We ran MACE-MPA-0 (machine-learned potential) on Cu2PS4 (No. 121) and found that its K0 is 38 GPa.
When Se substituting for S (5-fold site) in Y2OS2 (P21/c) (1 in 16) is calculated with vdW-DF2, the computed max. energy gap near EF is 2.564 eV and the computed highest occupied to lowest unoccupied eigenvalue gap is 2.564 eV.
We ran LDA on Mg8MnNi15 (No. 166) (remark: doubtful) and found that its spin polarization near the Fermi level is 0.83 %.
We ran r²SCAN on the (110) surface of RuCo4Ni3 (Pmm2) (4.1 Å film) (remark: doubtful) and found that its surface energy γ is 2.14 J/m2.
We ran r²SCAN on MnCrIr6 (No. 187) and found that its mean atomic volume is 13.8 Å³ per atom.
We ran r2SCAN+rVV10 on nickel replacing carbon (Ni_{C}) in monoclinic disilver carbonate (1 in 6) (remark: doubtful: it includes the strain energy of another functional's geometry) and found that its substitution energy E_sub is 3.86 eV.
When zinc replacing aluminum (Zn_{Al}) in InGaAlSb3 (No. 38) (1 in 4) is calculated with MVS, the DOS near EF (about ±0.4 eV) is 0.267 states/eV per atom.
When PtSSe (No. 164) is calculated with BEEF-vdW (remark: doubtful: it relaxed to a cell whose proportions differ from the given one's by over 8%), the mean atomic volume is 23.2 Å³ per atom.
We ran HSE06 on the (11-20) facet of strontium zincate (No. 166) (7.6 Å film) and found that its computed smallest direct gap is 3.901 eV. Experiment gives SrZnO2 (Pnma) a band gap of 3.95 eV (nanostructure, optical absorption edge).
We ran PBEsol on a neutral Ga-on-Si antisite in CdGa2SiO6 (P-3m1) (40-atom cell) and found that its max. atomic spin moment ms is 0.102 Bohr magnetons.
We ran OFR2 on a neutral missing zinc atom (v_{Zn}) (site 2 of 7) in Zn7S6Se (No. 160) (42-atom cell, from the pure elements) (remark: doubtful: it includes the strain energy of another functional's geometry) and found that its energy of formation is 4.06 eV.
When the (111) facet of dicesium uranium hexabromide (No. 225) (6.4 Å film) is calculated with HSE06, the net magnetic moment μ is 0.22 μ_B/atom.
When the (001) facet of AgAsS (No. 62) (14.8 Å film) is calculated with HLE17, the computed band gap is 0.00 eV.
When gallium replacing tin (Ga_{Sn}) in SnSb11 (No. 156) (1 in 4) is calculated with r²SCAN, the substitution energy E_sub is 0.27 eV.
We ran OFR2 on a neutral missing oxygen atom (v_{O}) in Sc3AuO (No. 140) (30-atom cell, from the pure elements) (remark: doubtful: it includes the strain energy of another functional's geometry) and found that its energy of formation is 6.73 eV.
We ran r²SCAN on In6AsSb5 (No. 99) and found that its cell length a is 5.615 Å and its cell length c is 10.57 Å.
We ran HSE06 on a 2D sheet of ordered In2SSe1.5Te0.5 (remark: doubtful) and found that its valence band maximum below the vacuum level is 6.24 eV.
When the (100) surface of K2NaCdF6 (I4/m) (12.0 Å film) is calculated with HISS, the work function Φ is 9.40 eV.
When V3C (No. 63) is calculated with HSE06, the computed band gap is 0.00 eV.
We ran HSE06 on a (101) surface slab of BaPt4Al4 (about 8 Å thick (on the ordered crystal's own axes), with Zn for the outermost Al) (remark: doubtful) and found that its DOS near EF (about ±0.2 eV) is 0.419 states/eV per atom.
When Cd substituting for Cu in CoCuAl (F-43m) (1 in 16) is calculated with PBEsol, the DOS near EF (about ±0.4 eV) is 1.099 states/eV per atom, the spin polarization near the Fermi level is -5.14 %, the net μ_spin per cell is 0.657 Bohr magnetons and the max. atomic spin moment ms is 0.630 Bohr magnetons.
We ran SOGGA on ordered La4SbTe2Se0.5S0.5 (No. 12) (remark: doubtful: it includes the strain energy of another functional's geometry) and found that its ΔEf is -1.60 eV per atom.
When Ir3Si (No. 140) is calculated with PBEsol, the DOS near EF (about ±0.4 eV) is 0.585 states/eV per atom.
We ran rVV10 on a 2D sheet of ordered Hf0.5Ti0.5S2 (No. 12) (4 layers) (remark: doubtful: the cells may differ in a second way, such as a distortion that only some of them made, so their differences needn't come from the stated change) and found that its valence band maximum below the vacuum level is 6.27 eV.